Calculated properties

compound, symmetry, system, experiment, functional, remark, result
Fe13Ge2, "P-1, #2", -, -, r²SCAN, -, shear modulus μ 75 GPa; Young modulus 196 GPa
Ge2Te3, "P-31m, #162", -, -, r²SCAN+rVV10, -, r2SCAN BTE mean free path Λ50 at 50% thermal conductivity accumulation at 300 K 30.6 nm; relative weight of four-phonon processes in the scattering of heat-conducting phonons at 300 K (r2SCAN Boltzmann transport) 6.0 %
HgAg2GeTe4, "I-4, #82", -, -, HSE, -, cell volume per atom 32.4 Å^3/atom
silicon monotelluride (SiTe), "Pnma, #62", (100) slab, -, r²SCAN+rVV10, -, γ_surf 0.24 J/m^2
Pd2LaTe2, "Pnma, #62", -, -, r²SCAN, -, "ωp,mid/ωp,max (principal values) 0.45; flat-surface solar absorptance 57 %; light transmittance τv of a layer of thickness 10 nm under daylight illumination 30 %; localised surface plasmon Q factor (−ε1/ε2) for 633 nm light 0.00; reflectance (633 nm) 41 %; variation of reflectance R with polarisation at 633 nm 15 points"
In5RhZr, "P4/mmm, #123", -, -, linear response in r²SCAN, -, electron-phonon mass enhancement parameter λ 0.44
NaZr3Te6, P-3m1, -, -, r²SCAN, -, net magnetic moment μ 0.00 Bohr magnetons per atom
Zn2CdTe3, "Imm2, #44", -, -, HSE, -, calculated minimum vertical gap between the valence and conduction bands 1.97 eV
Zr3P, P42/n, (001) surface, -, r²SCAN, -, γ_surf 1.88 J/m^2
Ni3Ca2O8, "C2/m, #12", temperature: 300, -, HSE, -, "HSE06 BTE lattice thermal conductivity κL in the best-conducting direction at 300 K 25.51 W/(m·K); average lattice thermal conductivity without isotope scattering at 300 K from the Boltzmann transport equation using HSE06 21.37 W/(m·K); four-phonon scattering fraction for heat-carrying phonons at 300 K (BTE, HSE06) 2.5 %; MFP below which phonons contribute 50% of κ_lat at 300 K (HSE06, BTE) 73.0 nm; lattice contribution to the a-axis thermal conductivity at 300 K (HSE06 + BTE) 15.43 W/(m·K); κ_lat along the b axis at 300 K from the phonon Boltzmann equation in HSE06 22.53 W/(m·K)"
(110)-oriented orthorhombic platinum silicide surface, "Pnma, #62", -, PtSi (Pnma): work function 5.4 eV (approximate mid-value of reported values), r²SCAN, -, work function 4.81 eV
trigonal Bi2Ge2Te5, -, -, -, HSE, without spin-orbit coupling, calculated band-gap energy 0.78 eV
GaInCu2S4, "I-42m, #121", "temperature: 300, mass of: Cu, mass: 107.9", -, "Boltzmann equation in r²SCAN, with Cu's mass set to 107.9", -, "relative coherence contribution to the lattice thermal conductivity at 300 K (BTE, r2SCAN, one element's mass changed) 2.13 %; four-phonon scattering fraction for heat-carrying modes at 300 K from the Boltzmann transport equation with r2SCAN and an altered atomic mass for one element 15.7 %; Λ50 at 300 K (phonon BTE, r2SCAN, mass of one element changed) 130.0 nm; κL along a at 300 K (BTE, r2SCAN, one element's mass modified) 6.00 W/(m·K); κl,b (300 K, BTE, r2SCAN, mass substitution on one element) 6.00 W/(m·K); lattice thermal conductivity along the c axis at 300 K (BTE, r2SCAN, one element's mass modified) 4.65 W/(m·K)"
La4ON2, R-3m, -, -, GGA-PBEsol, -, cell volume per atom 20.5 Å^3/atom
brookite (titanium dioxide), -, -, volume 10.72 Å³/atom (diffraction), r²SCANh, -, cell volume per atom 10.6 Å^3/atom
IrKS2, "R-3m, #166", -, -, r²SCAN+rVV10, -, shear modulus μ 47 GPa; Young modulus 118 GPa